C12H16CdN2O8 [C2/m] | PBEsol+D3 (remark: doubtful: it includes the strain energy of another functional's geometry) | ΔHf -0.58 eV atom⁻¹
V3SnO8 [P2], (100)-plane biaxial strain: +1.5% | DFT (r2SCAN) | longest V–X distance (X = first-shell neighbor) 2.107 Å | strain along the (100) plane normal -1.633 %
ScPb2TaO6 [P4/mbm], [100] axis strained uniaxially by -2% | hybrid DFT (HSE06) | calculated band gap Eg 2.88 eV
orthorhombic AgCNS, [001] axis strained uniaxially by +2% | DD-RSH-CAM | calculated band gap Eg 4.78 eV [experiment: AgCNS (C2/c): band gap 3.4 eV (powder, nanostructure, diffuse reflectance)]